In3Ga5Se6S2 (space group P3m1) (+1% biaxial strain in the (0001) plane) was studied in r2SCAN+D3(BJ), where its volume per atom equals 25.9 Å^3/atom. Within PET-OMat-S (machine-learned potential), ordered Cs1.5K0.5AgAs (space group Pm) is found to have a volume per atom of 37.1 Å^3/atom. ordered AlSe0.5S0.5 (space group P21/m) was studied in PBE+D3(BJ), where its volume per atom equals 23.1 Å^3/atom. Within PET-MAD-S 1.6+D3(BJ) (machine-learned potential), BiSbSe2Te (space group R3m) is found to have a volume per atom of 29.7 Å^3/atom. Within PBE, Mn4Pt4CoFe3 (space group Pmm2) is found to have a volume per atom of 14.0 Å^3/atom. Ni2K2RbF7 (space group I4/mmm) was studied in PBE+U, where its volume per atom equals 15.0 Å^3/atom. Within PET-OMat-S (machine-learned potential), TaNbO5 (space group Pmn21) (+1.5% biaxial strain in the (001) plane) is found to have a volume per atom of 14.6 Å^3/atom. Ru2Sr3O7 (space group I4/mmm) was studied in SevenNet-0 (machine-learned potential), where its volume per atom equals 13.6 Å^3/atom. Experimentally, it has a volume of 12.96 Å³/atom (diffraction). wurtzite BeO (space group P63mc) was studied in PBE, where its volume per atom equals 7.0 Å^3/atom. When BeO (P63mc) is measured, the volume is 6.90 Å³/atom (diffraction). Within PBE, B20 CoSi (space group P213) is found to have a volume per atom of 10.9 Å^3/atom. Co2Mg9Ca (space group P6/mmm) (uniaxially strained by +0.8% along [1-100]) was studied in PBE, where its volume per atom equals 22.5 Å^3/atom. GaNi2As (space group Pmc21) was studied in MACE-MPA-0 (machine-learned potential), where its volume per atom equals 13.9 Å^3/atom. GaBAsSb (space group R3m) (at p = 1 GPa) was studied in RPBE, where its volume per atom equals 21.0 Å^3/atom. alpha-Bi2SeO5 (space group Aem2) ((100) plane strained biaxially by -1.5%) was studied in PET-OMat-S+D3(BJ) (machine-learned potential), where its volume per atom equals 15.8 Å^3/atom. Experimentally, unstrained Bi2SeO5 (Aem2) has a volume of 15.91 Å³/atom (293 K, diffraction). Within PBEsol, Sn3HfO8 (space group I-42m) (at p = 10 GPa) is found to have a volume per atom of 10.8 Å^3/atom. Ni2PtCoSi4 (space group Pm) ((001) plane strained biaxially by -2%) was studied in PBEsol, where its volume per atom equals 12.2 Å^3/atom. LaSrCuTeO6 (space group F-43m) was studied in r2SCAN, where its volume per atom equals 12.9 Å^3/atom. hexagonal InN (at p = 3 GPa) was studied in PBEsol, where its volume per atom equals 15.2 Å^3/atom. Experiment gives InN (P63mc) at ambient pressure a volume of 15.39 Å³/atom (diffraction). HgCd2S2Se (space group P3m1) was studied in Stillinger-Weber (force field), where its volume per atom equals 25.9 Å^3/atom. BiNbLi2O6 (space group R3) was studied in PBEsol, where its volume per atom equals 11.8 Å^3/atom. Within PBEsol, BaSr3Si4N8 (space group Cm) (+1.5% biaxial strain in the (001) plane) is found to have a volume per atom of 14.3 Å^3/atom. Within MACE-MPA-0 (machine-learned potential), CuEuSrO4 (space group I4mm) is found to have a volume per atom of 13.1 Å^3/atom. Within PBEsol, zinc-blende ZnSe (space group F-43m) (-3% biaxial strain in the (001) plane) is found to have a volume per atom of 21.7 Å^3/atom. In the lab, unstrained ZnSe (F-43m) shows a volume of 22.76 Å³/atom (diffraction). Within PBE, Sr4Nb2O9 (space group P-3m1) is found to have a volume per atom of 15.7 Å^3/atom.